Calculated properties

HSE06 hybrid DFT run on SrPuN2 in R-3m finished: calculated energy gap = 1.16 eV
r2SCAN meta-GGA run on EuRuGe in P4/nmm finished: g(E_F) = 0.62 per eV per atom
r2SCAN meta-GGA run on CoRhPt in I4mm finished: interband contribution to ε_2 at 3 eV = 12, interband contribution to ε_2 at 5 eV = 5.1
r2SCAN meta-GGA run on Rh3PdSi2 in Pmc21 finished: 4d-projected electron count per Rh site in the occupied bands = 8.4, centroid of the occupied Rh 4d PDOS (E_F = 0) = -2.87 eV, 4d-projected electron count per Pd site in the occupied bands = 9.3, centroid of the occupied Pd 4d PDOS (E_F = 0) = -3.41 eV, 3p-projected electron count per Si site in the occupied bands = 2.6, centroid of the occupied Si 3p PDOS (E_F = 0) = -4.58 eV
r2SCAN meta-GGA run on CsScMo2O8 in P-3m1 finished: 5p-projected electron count per Cs site in the occupied bands = 6.0, band center ε_5p − E_VBM of occupied Cs states = -5.40 eV, 3d-projected electron count per Sc site in the occupied bands = 1.1, band center ε_3d − E_VBM of occupied Sc states = -2.53 eV, 4d-projected electron count per Mo site in the occupied bands = 3.4, band center ε_4d − E_VBM of occupied Mo states = -3.34 eV
HSE06 hybrid DFT run on PaS4I in P21/m finished: calculated energy gap = 1.78 eV
r2SCAN meta-GGA run on RbTe2O6 in Fd-3m finished: NN Te–O separation = 1.97 Å, NN Rb–O separation = 3.19 Å
r2SCAN+rVV10 run on CaMn2Sb2 in P-3m1 finished: band gap pressure coefficient = -45.0 meV/GPa, calculated volume deformation potential of the band gap a_V = 2.17 eV, calculated rate of change of the minimum vertical gap with the natural logarithm of volume = 1.98 eV, logarithmic derivative of the magnetic moment with respect to volume = 0.23, bulk modulus = 48.3 GPa; vs experiment: bulk modulus = 42 GPa (single crystal, single-crystal XRD in a diamond anvil cell below 5.4 GPa)